{"compound": "NbMoRuCo", "space_group": "Pmmm", "method": "LDA", "transverse wave speed cT in a polycrystalline solid [km/s]": 2.862, "Debye temperature ΘD from the average sound velocity [K]": 400.0}
{"compound": "fcc La", "lab value": "Debye temperature = 132 K (fcc); La (P63/mmc): transverse speed of sound = 1.486 km/s (293 K)", "method": "GGA-PBEsol", "transverse wave speed cT in a polycrystalline solid [km/s]": 1.560, "Debye temperature ΘD from the average sound velocity [K]": 160.1}
{"compound": "ordered Si0.5Sn0.5", "space_group": "No. 186", "method": "GFN1-xTB (tight binding)", "transverse wave speed cT in a polycrystalline solid [km/s]": 2.241, "Debye temperature ΘD from the average sound velocity [K]": 248.2}
{"compound": "Ti", "space_group": "Fm-3m", "lab value": "Ti (P63/mmc): transverse speed of sound = 3.1 km/s (isotropic), Debye temperature = 420 K (compiled low-temperature limit)", "method": "GGA-PBE", "remark": "doubtful", "transverse wave speed cT in a polycrystalline solid [km/s]": 2.833, "Debye temperature ΘD from the average sound velocity [K]": 366.5}
{"compound": "CoCu", "space_group": "No. 227", "method": "MEAM (force field)", "transverse wave speed cT in a polycrystalline solid [km/s]": 2.781, "Debye temperature ΘD from the average sound velocity [K]": 410.9}
{"compound": "Li2HSCl", "space_group": "No. 74", "method": "GGA-PBEsol", "transverse wave speed cT in a polycrystalline solid [km/s]": 1.740, "Debye temperature ΘD from the average sound velocity [K]": 220.2}
{"compound": "Al3PAsSb", "space_group": "No. 156", "method": "PBE+D3", "transverse wave speed cT in a polycrystalline solid [km/s]": 3.294, "Debye temperature ΘD from the average sound velocity [K]": 376.1}
{"compound": "CdZnSn2Sb4", "space_group": "No. 39", "method": "MACE-MPA-0 (machine-learned potential)", "transverse wave speed cT in a polycrystalline solid [km/s]": 1.437, "Debye temperature ΘD from the average sound velocity [K]": 148.6}
{"compound": "HfZrVN3", "space_group": "No. 164", "system": "ordered P-3m1 structure with 33% unlike-atom pairs", "method": "PET-MAD-S 1.6 (machine-learned potential)", "transverse wave speed cT in a polycrystalline solid [km/s]": 3.849, "Debye temperature ΘD from the average sound velocity [K]": 575.3}
{"compound": "In3AlP3Sb", "space_group": "Amm2", "method": "r²SCAN", "transverse wave speed cT in a polycrystalline solid [km/s]": 2.710, "Debye temperature ΘD from the average sound velocity [K]": 301.3}
{"compound": "tetragonal WSi2", "space_group": "I4/mmm", "lab value": "Debye temperature = 715 K", "method": "GGA-PBE", "transverse wave speed cT in a polycrystalline solid [km/s]": 4.417, "Debye temperature ΘD from the average sound velocity [K]": 604.9}
{"compound": "ordered Ta0.5Nb0.5N", "space_group": "No. 174", "method": "PET-MAD-S 1.6 (machine-learned potential)", "transverse wave speed cT in a polycrystalline solid [km/s]": 4.307, "Debye temperature ΘD from the average sound velocity [K]": 639.3}